Computed values

- Au2 Ga1 Y2 (No. 65): optPBE-vdW enthalpy of formation -0.8 eV/atom
- copper aluminum disulfide (CuAlS2) (No. 194), +2.4% [11-20] uniaxial strain: DFT (r2SCAN) (remark: without LO-TO splitting) ω_max(Γ) 496 1/cm [measured: unstrained CuAlS2 (I-42d): highest zone-centre phonon = 446 cm⁻¹ (single crystal, 300 K, Raman scattering)]
- BaCuGe2 (R-3m), on the lattice of BaPdGe2: DFT (r2SCAN) (remark: doubtful: the average over energy may be far from the value at the Fermi level itself, and can even change the other way) DOS within ~0.2 eV of E_F 0.458 states/eV per atom
- Nb2 S3 Se3 Sn1 (No. 156): rVV10 lowest zone-center optical phonon frequency (negative if imaginary) 24.14 1/cm
- Co1 Fe2 Ni1 P4 Pd4 (No. 121), [100], [001] shear strain component = +6.75%: MACE-MPA-0 (machine-learned potential) (remark: without LO-TO splitting) ω_max(Γ) 394 1/cm
- Al1 Nb1 Ru3 Ti1 (No. 38): hybrid DFT (HSE06) lowest zone-center optical phonon frequency (negative if imaginary) 144.0 1/cm
- In1 La1 Zn3 (No. 107): DFT (PBEsol) DOS within ~0.2 eV of E_F 0.421 states/eV per atom, Hill-averaged shear modulus G_H 31.46 GPa, Young's modulus (Voigt–Reuss–Hill average) 82.66 GPa, elastic stiffness coefficient c11 132.2 GPa, elastic stiffness coefficient c12 31.02 GPa, elastic stiffness coefficient c13 60.32 GPa
- As1 Li2 Nb1 O6 (No. 148): DFT (PBEsol) (remark: without LO-TO splitting) ω_max(Γ) 846 1/cm
- ordered CaSe0.25Te0.75 (No. 65): DFT (PBEsol) enthalpy of formation -1.7 eV/atom
- CaTiPd2 (P4/mmm): HSE12 DOS within ~0.2 eV of E_F 0.493 states/eV per atom
- LuGaAl2S6 (R3m): DFT (PBEsol) enthalpy of formation -1.2 eV/atom
- Ga3Al2P2Sb3 (R3m): DD-RSH-CAM theoretical bandgap energy 0.7 eV
- Ag2 Se1 Te2 (No. 12): hybrid DFT (HSE06) (remark: without LO-TO splitting) ω_max(Γ) 201 1/cm
- C8 Lu1 (No. 191), in the LaC8 lattice: DFT (r2SCAN) average nearest-neighbour interatomic distance 1.580 angstrom, avg. NN distance at the Lu site (12 neighbors) 2.769 angstrom
- Bi1 Br3 Cl3 Hg1 Na1 (No. 1): DFT (r2SCAN) density 4.336 g/cm3, lattice constant a 6.816 angstrom, avg. NN distance at the Na site (6 neighbors) 2.931 angstrom
- Cd4ZnSe2Te3 (Imm2): DFT (r2SCAN) electron effective mass 0.09 m0